Task: estimate the MS2 result for V4AlS8 (space group F-43m).
Answer: mean atomic volume 18.2 A^3/atom

Task: estimate the r2SCAN+rVV10 result for LaCsP4O12 (space group P21).
Answer: mean atomic volume 16.2 A^3/atom
Experimentally, it has a volume of 16.23 Å³/atom (293 K, diffraction).

Q: What does PBE0 give for InAs?
A: The mean atomic volume is 28.4 A^3/atom.
In the lab, InAs (F-43m) shows a volume of 27.79 Å³/atom (diffraction).

Task: estimate the SCAN result for U3Si (space group I4/mcm).
Answer: mean atomic volume 18.1 A^3/atom
Experiment gives U3Si (I4/mcm) a volume of 19.77 Å³/atom (diffraction).